First-principles data

Formula	Space group	System	Functional	Remark	Theoretical band gap [eV]	experimental value
3C-SiC	F-43m	+1.5% biaxial strain in the (110) plane	GFN1-xTB (tight binding)	-	1.85	unstrained SiC (3C, F-43m): band gap = 2.2 eV (298 K)
SnSc2Se2S2	Cm, #8	-	LDA	doubtful: the gap is so narrow that the bands may be crossed or inverted	0.03	-
PbCdGeO4	Pmc21, #26	+1.6% equibiaxial strain in (100)	HSEsol+SOC	doubtful	0.34	-
MoMgBa2O6	Fm-3m, #225	-	DD-r²SCANH	-	4.20	band gap = 2.7 eV (powder, diffuse reflectance)
YSi2NbO8	I-4m2	on the lattice of LaSi2NbO8	HSE	-	3.85	-
AlAsO4	F-43m, #216	-	GW (G₀W₀@HSE06)	-	8.57	-
Mo5Al	Cmmm, #65	-	optPBE-vdW	-	0.00	-
half-Heusler RuNbSb	F-43m, #216	-1.2% equibiaxial strain in (001)	WC	-	0.29	-
SnZnPb2S4	Pmm2, #25	-	HISS	-	0.19	-
Al5CoY	P4/mmm, #123	+2% uniaxial strain parallel to [100]	HSE	-	0.00	-
Mo2TaTi	Pmmm, #47	-	HSE	-	0.00	-
pyrophyllite dehydroxylate (Al2Si4O11)	-	+0.75% equibiaxial strain in (001)	evGW@r²SCAN	-	8.36	-
InS	P-6m2, #187	same cell size and shape as InSe	r²SCANh	-	1.38	unstrained InS (β, orthorhombic, Pnnm): band gap = 2.07 eV (indirect)
AlCuCOCl4	P-1, #2	+1% uniaxial strain parallel to [100]	r²SCAN+D3(BJ)	doubtful: the cell may not be fully relaxed	4.04	-
Mo4NbAl	P-3m1, #164	-	HSEsol	-	0.00	-
hexagonal Al4SiC4	-	+2% uniaxial strain parallel to [1-100]	HSE	-	1.77	unstrained Al4SiC4 (hexagonal wurtzite-type Al4SiC4, P63mc): band gap = 2.5 eV (phase modulated spectroscopic ellipsometry)
PtTiS2Se2	P-3m1, #164	under an applied pressure of 6 GPa	rVV10	-	0.00	-
AlGa3O4	C2	-	GGA-PBEsol	-	2.14	-
YBa2SbO6	R-3, #148	-	GAM	-	3.73	-
Pt2PdAs2	R-3m, #166	same cell size and shape as PdPt2Sb2	HSE	-	0.00	-
ordered Cd0.25Zn0.75Te	P-43m, #215	-	TPSSh	-	1.79	-
ZrW2Mo5	I4/mmm	-	LAK	-	0.00	-
PbSnHf4As6	I-42m, #121	-	HSE	-	0.00	-
PtNiNb	C2/c, #15	-	optB88-vdW	-	0.00	-
SO3	P21/c, #14	-	GW (G₀W₀@HSE06)	-	9.68	-
Ga7As4Sb3	R3m, #160	under an applied pressure of 8 GPa	HISS	-	0.99	-
ordered Sr0.5Ca1.5Ag3Ga	R3m, #160	-	HSE	-	0.00	-
ordered Cd0.625Hg0.125Zn0.25S	P3m1, #156	-	AM05	-	0.73	-
ZnMg2O3	P-6m2, #187	-1% equibiaxial strain in (0001)	GW (G₀W₀@r²SCAN)	-	4.21	-
BeLiAs	P4/nmm, #129	-3% equibiaxial strain in (100)	WC	-	0.68	-
Al5CuRu4	P-6m2, #187	-	HSE	-	0.00	-
ordered Ga0.25Al0.75As0.5Sb0.5	P-4m2, #115	same cell size and shape as GaAl3P2Sb2	HSE	-	1.46	-